Calculated properties

Task: estimate the DFT-PBEsol result for CuSi2P3 (Imm2).
Answer: modulus of rigidity (Hill average) 56.07 GPa, modulus of elasticity (Hill average) 142.7 GPa, polycrystalline Poisson's ratio ν (Hill average) 0.273, aggregate compressional wave velocity VP 7.347 km s⁻¹, isotropic aggregate VS 4.106 km s⁻¹ and Debye temperature derived from elastic moduli 522.2 K

Q: What does DFT-r2SCAN give for cubic aluminum antimonide (-1.5% biaxial strain parallel to (110))?
A: The volume is 28.9 Å³ per atom.
As measured, unstrained AlSb (F-43m) has a volume of 28.86 Å³/atom (diffraction).

Task: estimate the TM result for Ta2Pb (I4/mmm) (-3.6% biaxial strain parallel to (110)).
Answer: density of states within about 0.2 eV of the Fermi energy 0.391 states/eV per atom, average band velocity magnitude at EF 5.135 10⁵ m/s, strain energy Es 61.44 meV per atom and average in-plane stress (σxx + σyy)/2 (tensile > 0) -15.36 GPa

Q: What does N12 give for Li2SOH2 (Pmn2_1)?
A: The bulk modulus B is 34 GPa.

Task: estimate the DFT-HSE06 result for Zr2AlN3 (Immm).
Answer: computed band gap 0.00 eV

Q: What does r2SCAN+D3(BJ) give for gallium monoiodide (C2/m) (remark: without LO-TO splitting)?
A: The highest optical phonon frequency at Γ is 331 cm-1.

Q: What does DFT-r2SCAN give for RbCrF6 (R-3) (-1.2% biaxial strain parallel to (0001)) (remark: without LO-TO splitting)?
A: The highest optical phonon frequency at Γ is 663 cm-1.

Q: What does DFT-PBEsol give for hexagonal Sc3In (P6_3/mmc)?
A: The density of states within about 0.2 eV of the Fermi energy is 1.920 states/eV per atom.

Task: estimate the PBEsol+D3 result for Cu2In4SbPTe4 (C222) (remark: doubtful: it includes the strain energy of another functional's geometry).
Answer: formation energy per atom -0.17 eV atom⁻¹

Task: estimate the DFT-HSE06 result for Li2AuAs (P6_3/mmc).
Answer: volume 16.8 Å³ per atom

Q: What does DFT-PBEsol give for Ta5VC6 (P-3m1)?
A: The volume is 10.6 Å³ per atom.

Q: What does DFT-r2SCAN give for MoCdInF6 (P312) (remark: without LO-TO splitting)?
A: The highest optical phonon frequency at Γ is 483 cm-1.

Q: What does MS-B86bl give for HfZrS2Se2 (C2/m)?
A: The computed minimum direct band gap is 0.673 eV.

Task: estimate the DFT-PBEsol result for InAu2Sb (Pmmm).
Answer: average band velocity magnitude at EF 10.31 10⁵ m/s

Q: What does DFT (LDA) give for MgZr2N (R-3m)?
A: The density of states within about 0.2 eV of the Fermi energy is 0.789 states/eV per atom and the average band velocity magnitude at EF is 2.840 10⁵ m/s.

Task: estimate the DFT-r2SCAN result for α-cristobalite germanium oxide (P4_12_12) (-1.5% biaxial strain parallel to (100)).
Answer: volume 14.3 Å³ per atom
In the lab, unstrained GeO2 (P42/mnm) shows a volume of 9.23 Å³/atom (diffraction).

Q: What does r2SCAN+rVV10 give for HfZrPtS6 (P3m1) (remark: doubtful: it includes the strain energy of another functional's geometry)?
A: The formation energy per atom is -1.42 eV atom⁻¹.

Task: estimate the PET-OMat-S (machine-learned potential) result for AlP (P42/mnm).
Answer: frequency of the lowest Γ-point optical mode (negative values denote imaginary frequencies) 50.99 cm-1

Task: estimate the DFT-PBEsol result for Li2Ga2Se3Te (C2) (-2% biaxial strain parallel to (010)).
Answer: volume 24.0 Å³ per atom

Q: What does DFT-PBEsol give for BaFeO3 (Pm-3m) (-2.25% biaxial strain in the (001) plane, other dimensions held)?
A: The average nearest-neighbor distance is 2.065 angstrom, the shortest O–neighbor distance in the first coordination shell is 1.899 angstrom and the longest O–neighbour distance in the first coordination sphere is 1.942 angstrom.

Q: What does optB88-vdW give for MgCd3S2Te2 (Cm) (remark: doubtful: it includes the strain energy of another functional's geometry)?
A: The formation energy per atom is -0.75 eV atom⁻¹.

Task: estimate the HSE12 result for SnGe2S6 (C2/c) (in the SnGe2Se6 lattice).
Answer: computed minimum direct band gap 3.080 eV

Task: estimate the DFT-HSE06 result for Cd3HgZn3S7 (R3m).
Answer: computed minimum direct band gap 1.667 eV

Q: What does SCAN+rVV10 give for hafnium dioxide (P4_2/nmc) (-1.2% biaxial strain parallel to (100))?
A: The volume is 10.7 Å³ per atom.
In the lab, unstrained HfO2 (P21/c) shows a volume of 11.53 Å³/atom (diffraction).